At the HISS+SOC level, C$_{30}$H$_{20}$OTe (P$\bar{1}$, triclinic) shows a calculated smallest direct gap of 2.156 eV and a hole mass (harmonic mean over directions) of 2.922 m_e.
According to DFT-r2SCAN, Hf$_2$S$_{10}$Sn$_2$Zr (P$\bar{3}$m1, trigonal) has a calculated smallest direct gap of 1.965 eV.
At the SOGGA level, gamma-gallium selenide (R3m, rhombohedral) (+2.4% uniaxial strain along [1-100]) shows a calculated smallest direct gap of 0.686 eV. In experiments on unstrained GaSe (R3m), the band gap is 2.0 eV.
According to DD-RSH-CAM, C$_6$Cl$_2$N$_4$S$_2$ (P2$_1$/c, monoclinic) (at 2 GPa) has a calculated smallest direct gap of 2.716 eV.
At the optB88-vdW level, Pb3CdS4 (P4/mmm) (remark: doubtful: the gap is so narrow that the bands may be crossed or inverted) shows a calculated smallest direct gap of 0.379 eV.
According to PBE0, GeSeSnTe (P2$_1$/m, monoclinic) has a calculated smallest direct gap of 1.040 eV.
According to DD-r2SCANH, GeO$_5$Sc$_2$ (C2/c, monoclinic) (+2% uniaxial strain along [010], other dimensions held) has a calculated smallest direct gap of 7.381 eV.
According to DFT-HSE06, CsRb3Pd2H8 (P-4) (at 2 GPa) has a calculated smallest direct gap of 4.308 eV.
At the DFT-HSE06 level, Ca3Bi2 (R-3c) (on the lattice of Sr3Bi2) shows a calculated smallest direct gap of 0.879 eV.
According to DFT-HSE06, Al4NP2As (Pmm2) has a calculated smallest direct gap of 1.533 eV.
According to GW (G0W0@HSE06), Co4AsP3S4 (Cm) (remark: doubtful) has a calculated smallest direct gap of 1.568 eV.
At the DFT-r2SCAN level, Mg6Te5Se (C2/m) (-3.6% uniaxial strain along [010], other dimensions held) shows a calculated smallest direct gap of 1.279 eV.
At the DFT-HSE06 level, Hg$_6$Mg$_2$S$_5$Se$_3$ (P3m1, trigonal) (+1.2% biaxial strain in the (11-20) plane) shows a calculated smallest direct gap of 0.334 eV.
According to M06-HF, InAl4P4Sb (R3m) has a calculated smallest direct gap of 5.657 eV.
At the SCAN level, Ca3PClBr2 (P4/mmm) shows a calculated smallest direct gap of 2.030 eV.
At the LAK level, InN$_4$Sc$_3$ (Pm$\bar{3}$m, cubic) (+2% biaxial strain in the (001) plane) shows a calculated smallest direct gap of 1.266 eV.